First-principles data

- bromine (Cmce, #64), 1 GPa: HSE06+D3 (remark: doubtful) electron band mass 1.58 m0
- FeSi2 (C2/m): r²SCAN bulk elastic modulus 183 GPa; vs experiment: FeSi2 (Cmce): bulk modulus 243.5 GPa
- TiTa₂Mo (P4₂/mmc, #131): EAM (force field) vt (polycrystal) 2.331 km s⁻¹, Debye temperature (elastic) 301.2 K
- WPd₆Ga (P4/mmm, #123), (100) in-plane biaxial strain of +1%: r²SCAN computed bandgap energy 0.00 eV
- RuCoNiSi₆ (Imm2, #44), 9 GPa: GGA-PBEsol density of states within about 0.2 eV of the Fermi energy 0.314 states/eV per atom
- KYZnCl6 (P312): BEEF-vdW VRH shear modulus G 7.57 GPa, Young's modulus E in the Hill approximation 20.12 GPa, elastic tensor component C11 39.87 GPa, elastic tensor component C12 21.10 GPa, elastic tensor component C13 12.58 GPa
- hcp iron (P6₃/mmc, #194): HSE V/N 9.6 Å3/atom; vs experiment: Fe (Im-3m): volume 11.70 Å³/atom (8 K, diffraction)
- CuAgAl₂Te₄ (P1, #1): MS2 computed bandgap energy 0.35 eV